First-principles data

Q: What does GW (G₀W₀@r2SCAN) give for pyrite-type GeN₂ (Pa3̄, no. 205) (uniaxial strain ε = -2% along [111])?
A: The onset of strong absorption (10 per μm) is 5.215 eV, the reflectance at 589 nm is 17.47 %, the refractive index at 589 nm is 2.436, the extinction coefficient at 589 nm is 0.000, the refractive index at 193 nm is 3.055 and the extinction coefficient at 193 nm is 0.421.

Task: estimate the optB86b-vdW result for C₈H₆O₄S₂W (P1̄, no. 2) (pressurized to 1 GPa).
Answer: hole mass (harmonic mean over directions) 3.422 m_e

Q: What does r2SCAN+D3(BJ) give for WSeTe (C2/m, no. 12) (C2/m-ordered, unlike-pair fraction 65%)?
A: The lattice constant a is 28.13 Å, the lattice constant b is 3.413 Å, the lattice constant c is 5.891 Å, the density is 9.307 g/cm³, the mean distance to the nearest neighbour is 2.592 Å and the β of the conventional cell is 99.88 °.

Q: What does r2SCAN+D3(BJ) give for SnZrS₂Se₂ (P3m1, no. 156) (+2.4% (0001) biaxial strain)?
A: The strain normal to the (0001) plane is -1.496 %.

Task: estimate the r²SCAN result for rock-salt BaO (Fm-3m).
Answer: bulk modulus 76 GPa
Experimentally, BaO (Fm-3m) has a bulk modulus of 72 GPa (rock salt, 280 K, adiabatic, Hill average of single-crystal constants, ultrasonic pulse).

Task: estimate the PET-OMat-S (machine-learned potential) result for InLuSr₂Te₄ (P2/m, no. 10).
Answer: volume 35.2 Å³ per atom

Q: What does HSE06 give for Sn₄PdNiOs₂Ta₄ (I4̄, no. 82) (+1.5% (001) biaxial strain)?
A: The mean electron mass is 0.65 electron masses.

Task: estimate the SevenNet-l3i5 (machine-learned potential) result for Al₈Ga₄PtCuY₂ (I4/mmm, no. 139).
Answer: bulk modulus 94 GPa

Q: What does WC give for ZrSi2 (P6422) (on the lattice of TaSi2)?
A: The density of states within about 0.2 eV of the Fermi level is 0.438 states/eV per atom.

Q: What does PET-OMat-S (machine-learned potential) give for La2PdNiPb2 (P-6m2)?
A: The energy of formation is -0.54 eV per atom.

Q: What does r2SCAN-L give for CoScC (P4₂/mmc, no. 131) (opposite spins on successive (110) layers) (remark: doubtful: it includes the strain energy of another functional's geometry)?
A: The energy relative to the ferromagnetic start is -10.41 meV per Co atom.

Q: What does MS2 give for LaGa2 (P6/mmm) (+1% uniaxial strain along [1-100])?
A: The volume is 23.5 Å³ per atom.
In experiments on unstrained LaGa2 (P6/mmm), the volume is 23.72 Å³/atom (293 K, diffraction).

Q: What does HSE06 give for TiTaFeCo (F-43m) (-1% biaxial strain in the (001) plane) (remark: doubtful)?
A: The computed band gap is 0.00 eV.

Q: What does HSEsol give for GaAlZn₂Au₄La₂ (C222, no. 21) ([100]–[010] shear strain: +3.6%) (remark: doubtful: the k-mesh, or the interpolation on it, may be too coarse)?
A: The density of states within about 0.2 eV of the Fermi level is 0.523 states/eV per atom.

Q: What does PBEsol give for MoMgF₆ (R3̄, no. 148)?
A: The net moment is 0.25 μB per atom.

Task: estimate the r²SCAN result for AmO2 (Fm-3m) (remark: doubtful).
Answer: density of states within about 0.2 eV of the Fermi level 0.715 states/eV per atom, mean Fermi velocity 2.442 10⁵ m/s and spin polarisation near the Fermi level 100 %